Computed values

InGaTe2 in P3m1 was studied in DFT (LDA) (remark: doubtful: the gap is so narrow that the bands may be crossed or inverted), where its computed bandgap equals 0.02 eV.
SrSnZr2O6 in P4/mmm (at 4 GPa) was studied in LAK, where its computed bandgap equals 3.55 eV.
Within GW (G0W0 from PBE), WSSe in P-3m1 (+2.4% biaxial strain in the (0001) plane) (remark: doubtful) is found to have a computed bandgap of 1.35 eV. Measurements on WSSe (P3m1) find an optical gap of 1.84 eV (film, 1 layer, photoluminescence band centre).
Within DFT (LDA), MgSnGe2N4 in Cm is found to have a computed bandgap of 0.73 eV.
stannite-type Cu2ZnGeTe4 (biaxially strained by +1% in the (001) plane) was studied in DFT (LDA), where its computed bandgap equals 0.00 eV.
Within DFT-PBE, La2YAl3O9 in Cmmm, no. 65 (biaxially strained by -0.8% in the (001) plane) is found to have a computed bandgap of 3.12 eV.
ferroelectric LiTaO3 was studied in HSE06@PBE, where its computed bandgap equals 5.65 eV. In experiments on it, the band gap is 4.6 eV.
Within PW91, AgAlS2 in I-42d, no. 122 (lattice fixed to that of AgAlSe2) is found to have a computed bandgap of 1.38 eV. When AgAlS2 (I-42d) is measured, the band gap is 3.19 eV (the energy of the direct band-edge exciton, at 300 K, by thermoreflectance spectroscopy, on a single crystal).
Within r2SCANh, MgZnAsI in P3m1, no. 156 is found to have a computed bandgap of 1.41 eV.
Within DFT (LDA), V3Fe3Co2 in P-4m2 (+0.5% biaxial strain in the (001) plane) is found to have a computed bandgap of 0.00 eV.
KInP2S7 in C2, no. 5 (biaxially strained by -1.5% in the (010) plane) was studied in HSE06@PBE, where its computed bandgap equals 3.16 eV.
Within HSE06@PBE, hexagonal Na3Sb in P63/mmc (-1.2% biaxial strain in the (11-20) plane) is found to have a computed bandgap of 1.10 eV. As measured, Na3Sb (hexagonal, Na3As type, P63/mmc) has a band gap of 1.1 eV (n-type).
MgO in Fm-3m was studied in GW (G0W0 from PBE), where its computed bandgap equals 6.84 eV. In experiments on it, the band gap is 7.8 eV (direct).
MgZnSn2O6 in R3, no. 146 (biaxially strained by +1.2% in the (0001) plane) was studied in PBE+D3(BJ), where its computed bandgap equals 1.56 eV.
Within HSE06@PBE, ordered Zr0.5Hf0.5O2 in Cmmm, no. 65 (lattice fixed to that of ZrGeO4) is found to have a computed bandgap of 6.00 eV.
high tridymite (SiO2) (under an applied pressure of 6 GPa) was studied in DFT-PBE, where its computed bandgap equals 5.50 eV. Measurements on SiO2 (phase not stated) at ambient pressure find a band gap of 9.0 eV (300 K).
Within DFT (r2SCAN), a nanosheet of AlGaCdS4 is found to have a computed bandgap of 0.00 eV.
Ti4S7Se in R3m was studied in B3LYP (remark: doubtful: the step to a band edge, which was taken from another method's bands, may not hold here), where its computed bandgap equals 0.72 eV.
Within GW (G0W0 from PBEsol), Pb2HfTiO6 in P4mm is found to have a computed bandgap of 3.01 eV.
Rb2PbSnF6 in P4/mmm, no. 123 (lattice fixed to that of Cs2PbSnF6) was studied in mBJ, where its computed bandgap equals 3.23 eV.
ordered Ga0.5Al0.5N in Pm, no. 6 was studied in DFT (LDA), where its computed bandgap equals 1.69 eV.
Within rVV10, C in R-3m, no. 166 (+0.5% [11-20] uniaxial strain) is found to have a computed bandgap of 0.00 eV. In the lab, unstrained C (diamond, Fd-3m) shows a band gap of 5.4 eV (300 K).
Si2GeSn in Pmm2 (-2.4% biaxial strain in the (001) plane) was studied in PBE0, where its computed bandgap equals 1.07 eV.
Within DFT-PBE, B1 MgTe is found to have a computed bandgap of 0.46 eV. When MgTe (zincblende, F-43m) is measured, the band gap is 3.4 eV (direct, low temperature).
Li2NbTaO6 in R3 was studied in HSE06@PBE, where its computed bandgap equals 6.04 eV.
Nb2Cr2CN in P4mm, no. 99 was studied in r2SCAN+rVV10, where its computed bandgap equals 0.00 eV.
Within PBEsol0, PbTe in P63/mmc is found to have a computed bandgap of 1.91 eV. In the lab, PbTe (cubic) shows a band gap of 0.32 eV (300 K, direct).
Within SCAN, a nanosheet of SnGeBi4Se8 (remark: doubtful: the gap is so narrow that the bands may be crossed or inverted) is found to have a computed bandgap of 0.06 eV.
Sc2S2Se in P-3m1, no. 164 was studied in r2SCAN+rVV10, where its computed bandgap equals 1.29 eV.
Within DFT-PBE, t-ZrO2 (biaxially strained by -0.75% in the (110) plane) is found to have a computed bandgap of 3.99 eV. Measurements on unstrained ZrO2 (tetragonal, P42/nmc) find a band gap of 5.8 eV.
Within PBE+D3(BJ), HfZrBr4Cl4 in P2, no. 3 (+3% strain along [100], no Poisson relaxation) is found to have a computed bandgap of 2.87 eV.
A nanosheet of InS was studied in HSE06@PBE, where its computed bandgap equals 2.79 eV.